Experimentally, AgNCO (Cmcm) has an optical gap of 4.0 eV (optical). Within DFT-LDA, AgNCO (Cmcm) is found to have a calculated band gap of 1.47 eV.

Hf1 O4 Sn1 (Pmn2_1) (+3% axial strain along [001] at fixed cross-section) was studied in r²SCAN, where its average nearest-neighbor distance equals 2.086 Å, its shortest O–X distance (X in the first shell) equals 2.084 Å and its longest O–neighbour distance in the first coordination sphere equals 2.116 Å.

CsK2Cr3Te6 (C2/m) (spins alternating (100) planes) was studied in r²SCAN, where its density ρ equals 5.071 g/cc and its average nearest-neighbor distance equals 2.975 Å.

Co3Cu2AgIn2 (R3m) was studied in r²SCAN, where its average volume per atom equals 14.6 Å^3/atom.

Within r²SCAN, Cd2 In1 K1 S4 (I-42m) (remark: doubtful: it relaxed to a cell whose proportions differ from the given one's by over 8%) is found to have a single-crystal elastic constant C13 of 38.31 GPa, a single-crystal elastic constant C33 of 26.25 GPa, a single-crystal elastic constant C44 of 15.85 GPa, a ν_VRH of 0.375, a polycrystalline longitudinal sound velocity of 3.388 km/s and a polycrystalline shear wave velocity of 1.515 km/s.

Within MACE-MPA-0+D3(BJ) (machine-learned potential), Al2 Mg2 S3 Te2 (P-3m1) is found to have an enthalpy of formation of -1.05 eV per atom.

Cl6 Rb1 Ta1 (C2/m) was studied in PET-OMat-S (machine-learned potential), where its average volume per atom equals 32.5 Å^3/atom.

Pb3CdSe4 (I4/mmm) (I4mm order) was studied in GFN1-xTB (tight binding), where its energy relative to the P4/mmm ordering equals -14.70 meV atom⁻¹.

Co1 Pd1 Si2 Sr2 (P-4m2) was studied in PBEsol+SOC, where its net magnetization equals 0.07 μ_B/atom.

Pd1 V2 (Cmcm) was studied in PET-OMAD-S (machine-learned potential), where its polycrystalline shear wave velocity equals 2.685 km/s and its Debye temperature from elastic wave velocities equals 378.7 K.

In4 Te4 Zr1 (P-1) (-1% axial strain in the [001] direction) was studied in GGA-PBEsol, where its elastic strain energy equals 0.411 meV atom⁻¹ and its longitudinal stress in uniaxial tension (+) or compression (−) equals -0.391 GPa.

ordered Ga1.5Al0.5O3 (Cmc2_1) was studied in r²SCAN, where its average volume per atom equals 10.5 Å^3/atom.